Task: estimate the GGA-PBE result for SiC in P-6m2.
Answer: lattice constant a 3.089 Å, lattice constant c 5.382 Å, density 2.995 g/cm³, mean distance to the nearest neighbour 1.769 Å and shortest distance between two atoms 1.629 Å
When SiC (6H, P63mc) is measured, the density is 3.22 g/cm³ (ceramic, commercial pressure-densified, proprietary additives).

Q: What does r²SCAN give for GaAl2BAs4 in Cm?
A: The lattice constant a is 14.30 Å, the lattice constant b is 3.842 Å and the lattice constant c is 6.697 Å.

Task: estimate the r²SCAN result for Mg4Zn3O7 in C2/m.
Answer: lattice constant a 9.480 Å, lattice constant b 4.226 Å and lattice constant c 6.687 Å

Task: estimate the GGA-PBEsol result for substitutional antimony on the titanium site (Sb_Ti) in Ti3Si3N8 in P-6 (1 in 6).
Answer: lattice constant a 8.067 Å, lattice constant c 3.051 Å, mean distance from the doped site to its 4 nearest neighbours 2.019 Å and change in volume per atom 1.987 %

Task: estimate the GGA-PBE result for substitutional zinc on the aluminum site (Zn_Al) in Ag6AlBi in Pmm2 (1 in 4).
Answer: lattice constant a 4.715 Å, lattice constant b 6.481 Å, lattice constant c 5.041 Å, mean distance from the doped site to its 12 nearest neighbours 2.956 Å and change in volume per atom -0.144 %

Task: estimate the GGA-PBEsol result for LuYO3 in P3m1.
Answer: lattice constant a 3.583 Å, lattice constant c 5.716 Å, density 8.148 g/cm³, mean distance to the nearest neighbour 2.223 Å and shortest distance between two atoms 2.133 Å

Task: estimate the GGA-PBEsol result for TaMoN2 in P-3m1.
Answer: lattice constant a 2.863 Å, lattice constant c 5.735 Å, density 12.44 g/cm³, mean distance to the nearest neighbour 2.183 Å and shortest distance between two atoms 2.179 Å

Task: estimate the GGA-PBEsol result for WGeSi in P4/mmm.
Answer: lattice constant a 3.255 Å, lattice constant c 8.008 Å, density 11.14 g/cm³, mean distance to the nearest neighbour 2.628 Å and shortest distance between two atoms 2.570 Å

Q: What does r²SCAN give for rock-salt ZrP?
A: The lattice constant a is 5.290 Å.
As measured, it has a = 5.27 Å (NaCl type).

Task: estimate the r²SCAN result for ordered InP0.2As0.8 in Cm.
Answer: lattice constant a 7.431 Å, lattice constant b 4.290 Å and lattice constant c 17.69 Å

Q: What does GGA-PBE give for Cs2CdF4 in I4/mmm?
A: The lattice constant a is 4.573 Å, the lattice constant c is 14.88 Å, the density is 4.849 g/cm³, the mean distance to the nearest neighbour is 2.476 Å and the shortest distance between two atoms is 2.234 Å.

Task: estimate the r²SCAN result for HfSnO4 in P-421m.
Answer: lattice constant a 4.792 Å, lattice constant c 6.427 Å, density 8.126 g/cm³, mean distance to the nearest neighbour 2.065 Å and mean distance from O to its 3 nearest neighbours 2.076 Å

Task: estimate the GGA-PBEsol result for pyrite-type NiS2 in Pa-3.
Answer: lattice constant a 5.521 Å, density 4.848 g/cm³, mean distance to the nearest neighbour 2.164 Å and shortest distance between two atoms 2.086 Å
Measurements on NiS2 (Pa-3) find a = 5.687 Å and a density of 4.45 g/cm³ (vaesite, calculated from X-ray cell).

Task: estimate the PBE+D3(BJ) result for 3R-WS2.
Answer: lattice constant a 3.157 Å, lattice constant c 18.11 Å, density 7.904 g/cm³, mean distance to the nearest neighbour 2.407 Å and mean spacing of the layers 6.035 Å
When WS2 (R3m) is measured, a = 3.162, c = 18.5 Å (rhombohedral) and the density is 7.73 g/cm³ (3R).

Task: estimate the GGA-PBE result for Ti5SnN6 in C2/m.
Answer: lattice constant a 15.86 Å, lattice constant b 3.050 Å and lattice constant c 5.396 Å

Task: estimate the GGA-PBEsol result for substitutional carbon on the nitrogen site (C_N) (next to 2 Nb and 4 Ta) in ordered Ta0.5Nb0.5N in Pmm2 (12.5% C).
Answer: lattice constant a 2.859 Å, lattice constant b 2.942 Å, lattice constant c 5.094 Å, mean distance from the doped site to its 6 nearest neighbours 2.217 Å and change in volume per atom 0.566 %

Task: estimate the r²SCAN result for substitutional carbon on the nitrogen site (C_N) (next to 1 In and 5 Sc) in Sc3InAlN5 in Cm (1 in 15).
Answer: lattice constant a 10.50 Å, lattice constant b 3.163 Å, lattice constant c 7.718 Å, mean distance from the doped site to its 6 nearest neighbours 2.264 Å and change in volume per atom 0.873 %

Q: What does GGA-PBE give for substitutional lead on the gallium site (Pb_Ga) in La2GaAlO6 in R-3 (1 in 4)?
A: The lattice constant a is 5.596 Å, the lattice constant c is 13.52 Å, the mean distance from the doped site to its 6 nearest neighbours is 2.263 Å and the change in volume per atom is 4.825 %.

Task: estimate the GGA-PBEsol result for half-Heusler TiNiGe in F-43m.
Answer: lattice constant a 5.592 Å, density 6.808 g/cm³, mean distance to the nearest neighbour 2.421 Å and mean distance from Ge to its 4 nearest neighbours 2.421 Å
When TiNiGe (NiTiSi type, Pnma) is measured, the density is 7.11 g/cm³ (293 K, X-ray density, X-ray diffraction).

Task: estimate the r²SCAN result for SiO2 in Fddd.
Answer: lattice constant a 4.719 Å, lattice constant b 9.432 Å and lattice constant c 14.74 Å

Q: What does GGA-PBEsol give for substitutional boron on the gallium site (B_Ga) in ordered Ga0.25Al0.75N in P3m1 (1 in 4)?
A: The lattice constant a is 3.094 Å, the lattice constant c is 9.946 Å, the mean distance from the doped site to its 4 nearest neighbours is 1.665 Å and the change in volume per atom is -3.595 %.

Q: What does GGA-PBEsol give for NbAs2 in I4/mmm?
A: The lattice constant a is 3.400 Å, the lattice constant c is 8.476 Å, the density is 8.229 g/cm³, the mean distance to the nearest neighbour is 2.751 Å and the shortest distance between two atoms is 2.743 Å.
In experiments on NbAs2 (monoclinic, C2/m), the density is 7.41 g/cm³.

Task: estimate the GGA-PBEsol result for substitutional indium on the zinc site (In_Zn) in MgCdZnO3 in Cm (1 in 6).
Answer: lattice constant a 11.15 Å, lattice constant b 3.334 Å, lattice constant c 4.761 Å, mean distance from the doped site to its 4 nearest neighbours 2.081 Å and change in volume per atom 2.151 %

Q: What does GGA-PBE give for In5GaAlN7 in Cm?
A: The lattice constant a is 5.979 Å, the lattice constant b is 3.452 Å and the lattice constant c is 19.99 Å.

Q: What does GGA-PBE give for TaMo in Cmmm?
A: The lattice constant a is 3.233 Å, the lattice constant b is 4.674 Å, the lattice constant c is 4.472 Å, the density is 13.61 g/cm³, the mean distance to the nearest neighbour is 2.759 Å and the shortest distance between two atoms is 2.759 Å.

Task: estimate the r²SCAN result for ordered Mg0.25Zn0.75Cl2 in P1.
Answer: lattice constant a 6.158 Å, lattice constant b 6.478 Å and lattice constant c 7.829 Å

Task: estimate the GGA-PBE result for substitutional phosphorus on the sulfur site (P_S) (site 4 of 5) in ZnS in Cm (1 in 15).
Answer: lattice constant a 6.657 Å, lattice constant b 3.843 Å, lattice constant c 15.94 Å, mean distance from the doped site to its 4 nearest neighbours 2.326 Å and change in volume per atom 0.130 %

Q: What does r²SCAN give for substitutional bismuth on the germanium site (Bi_Ge) in GeSi2C2Sn in I-4m2 (1 in 5)?
A: The lattice constant a is 3.519 Å, the lattice constant c is 15.32 Å, the mean distance from the doped site to its 4 nearest neighbours is 2.516 Å and the change in volume per atom is 2.407 %.

Task: estimate the GGA-PBEsol result for ordered Sn0.25Si0.25Ge0.5 in R3m.
Answer: lattice constant a 4.120 Å and lattice constant c 20.27 Å

Q: What does PBE+D3(BJ) give for SnCuO2 in P4mm?
A: The lattice constant a is 3.831 Å, the lattice constant c is 4.229 Å, the density is 5.732 g/cm³, the mean distance to the nearest neighbour is 2.025 Å and the mean spacing of the layers is 4.229 Å.

Task: estimate the GGA-PBE result for wurtzite InSb.
Answer: lattice constant a 4.680 Å and lattice constant c 7.700 Å
Experiment gives InSb (P63mc) a = 4.571, c = 7.522 Å (nanostructure, X-ray diffraction).

Q: What does r²SCAN give for LaGa2 in Imma?
A: The lattice constant a is 4.348 Å, the lattice constant b is 7.274 Å, the lattice constant c is 8.696 Å, the density is 6.723 g/cm³, the mean distance to the nearest neighbour is 2.816 Å and the shortest distance between two atoms is 2.598 Å.